Calculated properties

compound; space group; case; method; remark; ω_max(Γ) [cm-1]; measured
GeScInTe₄; R3m; -; DFT (LDA); without LO-TO splitting; 243; -
antifluorite Mg₂Sn; -; -; PET-OMAD-S (machine-learned potential); without LO-TO splitting; 211; highest zone-centre phonon = 221 cm⁻¹ (antifluorite, ceramic, 300 K, Raman spectroscopy)
B₂NP; R3m; ε_biax = -1.6% in the (0001) plane; DFT (LDA); without LO-TO splitting; 1009; -
ordered ZnS₀.₅Se₀.₅; R3m; -; DFT (PBE); without LO-TO splitting; 285; -
K2Ge2PSb; P3m1; -; PET-MAD-S 1.6 (machine-learned potential); without LO-TO splitting; 299; -
lonsdaleite-type Sn; -; ε_biax = -1% in the (11-20) plane; GFN1-xTB (tight binding); without LO-TO splitting; 226; Sn (β-Sn, I41/amd): highest zone-centre phonon = 126.6 cm⁻¹ (Γ5 mode, zero-pressure value of fit to pressure data, Raman spectroscopy)
CaLaAlO₄; I4mm; -; SevenNet-0 (machine-learned potential); without LO-TO splitting; 689; -
BaCaTi₂O₆; Fm-3m; -; rigid-ion Morse (force field); without LO-TO splitting; 847; -
ScBCO; -; two-dimensional (2D) nanosheet, using the InBCO cell parameters; DFT (PBE); without LO-TO splitting; 718; -
tetragonal rutile SnO₂; -; (001)-plane biaxial strain: +2%, cell clamped out of plane; rigid-ion Morse (force field); without LO-TO splitting; 801; unstrained SnO2 (rutile, P42/mnm): highest zone-centre phonon = 782 cm⁻¹ (single crystal, B2g)
B2 TiZn; Pm-3m; -; DFT (PBEsol); without LO-TO splitting; 234; -
Ga₂CO; P3m1; -; SevenNet-l3i5 (machine-learned potential); without LO-TO splitting; 642; -
ordered Mg₀.₅Zn₀.₅O; R3m; ε_biax = +2.4% in the (0001) plane; r²SCAN+D3(BJ)-ATM; without LO-TO splitting; 545; -
InGaAlAs3; P3m1; -; DFT (PBEsol); without LO-TO splitting; 359; -
PbSnTi₂O₆; P4/mmm; -; MACE-MPA-0 (machine-learned potential); without LO-TO splitting; 645; -
wurtzite AlN; -; under uniaxial strain of +3% in the [11-20] direction, other dimensions fixed; DFT (PBEsol); without LO-TO splitting; 695; AlN (F-43m): highest zone-centre phonon = 646 cm⁻¹ (film, infrared spectroscopic ellipsometry)